Computed values

Crystal & Space group & System & measured & Theory & Remark & Result \\
\hline
Al2 As1 P1 & #156 & - & - & DFT (PBE) & - & average volume per atom 22.2 Å³ per atom \\
cubic CeO2 & - & (001) plane strained biaxially by +2% & unstrained CeO2 (cubic fluorite, Fm-3m): highest zone-centre phonon = 464 cm⁻¹ (ceramic, 300 K, Raman scattering) & SevenNet-0 (machine-learned potential) & without LO-TO splitting & highest optical phonon frequency at Γ 423 cm^-1 \\